Calculated properties

Task: estimate the LDA result for Ni2PtCuAl2 (P-4m2) (P = 10 GPa).
Answer: density of states within about 0.2 eV of the Fermi energy 0.579 states/eV per atom

Experiment gives Ni (Fm-3m) an ordered moment of 0.62 μB (for Ni, neutron scattering).
Task: estimate the LAK result for bcc Ni.
Answer: density of states within about 0.2 eV of the Fermi energy 0.984 states/eV per atom, average electron speed at the Fermi level 4.362 10⁵ m/s, degree of spin polarisation around E_F -72.06 % and largest local magnetic moment (spin contribution) 0.666 μ_B

Q: What does r2SCAN give for MoCo2B4 (Immm) (-3% (010) biaxial strain)?
A: The density of states within about 0.2 eV of the Fermi energy is 0.237 states/eV per atom.

Q: What does LDA give for AuAgPb3 (C2)?
A: The density of states within about 0.2 eV of the Fermi energy is 0.433 states/eV per atom.

As measured, Fe0.5Ni0.5 (alloy, Fm-3m) has an ordered moment of 2.6 μB (for Fe, neutron diffraction and magnetometry).
Task: estimate the PBEsol result for NiFe (I41/amd).
Answer: density of states within about 0.2 eV of the Fermi energy 1.026 states/eV per atom, average electron speed at the Fermi level 2.552 10⁵ m/s, degree of spin polarisation around E_F -65.72 %, largest local magnetic moment (spin contribution) 2.548 μ_B, intraband plasma frequency ω_p (isotropic average) 5.858 eV and ħω_p,ab 5.763 eV

Q: What does r2SCAN give for ordered Ta0.5Nb0.5Co3 (P4/mmm) (P = 16 GPa)?
A: The density of states within about 0.2 eV of the Fermi energy is 0.797 states/eV per atom.

Task: estimate the PBEsol result for TiAl (P-6m2) (+3% biaxial strain in the (0001) plane, other dimensions held).
Answer: density of states within about 0.2 eV of the Fermi energy 1.362 states/eV per atom, average electron speed at the Fermi level 2.837 10⁵ m/s, energy difference ΔE with respect to the unstrained lattice 21.85 meV/atom and ⟨σ_∥⟩ (tension positive) 6.374 GPa

Q: What does LAK give for Hf2CSi (Imm2)?
A: The density of states within about 0.2 eV of the Fermi energy is 0.670 states/eV per atom and the average electron speed at the Fermi level is 3.395 10⁵ m/s.

Task: estimate the PBEsol result for MoB-type WB (uniaxial strain ε = -3% along [110]) (remark: doubtful: the average over energy may be far from the value at the Fermi level itself, and can even change the other way).
Answer: density of states within about 0.2 eV of the Fermi energy 0.298 states/eV per atom

Task: estimate the PBE result for SrPdO2 (P4/mmm) (remark: doubtful).
Answer: density of states within about 0.2 eV of the Fermi energy 0.490 states/eV per atom

Task: estimate the LDA result for Pb4C3Ge (Pmm2).
Answer: density of states within about 0.2 eV of the Fermi energy 0.459 states/eV per atom

Task: estimate the r2SCAN result for L12-ordered NiPd3.
Answer: density of states within about 0.2 eV of the Fermi energy 1.335 states/eV per atom, average electron speed at the Fermi level 2.946 10⁵ m/s, degree of spin polarisation around E_F -67.52 % and largest local magnetic moment (spin contribution) 1.030 μ_B

Q: What does LDA give for FeSi-type RhSn (uniaxial strain ε = -1% along [110]) (remark: doubtful)?
A: The density of states within about 0.2 eV of the Fermi energy is 0.232 states/eV per atom.

Q: What does PBEsol give for PtNiSi4 (R-3m)?
A: The density of states within about 0.2 eV of the Fermi energy is 0.326 states/eV per atom.

Q: What does PBEsol give for Ni2CuAl2 (P3m1)?
A: The density of states within about 0.2 eV of the Fermi energy is 0.548 states/eV per atom.

Task: estimate the PBE result for Pt6ZnSn (P4/mmm) (uniaxial strain ∥ [001]: +2.4%, transverse dimensions constant).
Answer: density of states within about 0.2 eV of the Fermi energy 0.748 states/eV per atom, energy difference ΔE with respect to the unstrained lattice 7.608 meV/atom and axial stress under uniaxial loading (tensile positive) 6.176 GPa